Simulation summary

rutile MnF2 (space group P42/mnm); vdW-DF3-opt2; bulk modulus 92 GPa; vs experimental value: bulk modulus = 89 GPa (rutile, ultrasonic)
chalcopyrite silver gallium sulfide; vdW-DF3-opt2; volume 21.6 Å³/atom; vs experimental value: volume = 21.15 Å³/atom (diffraction)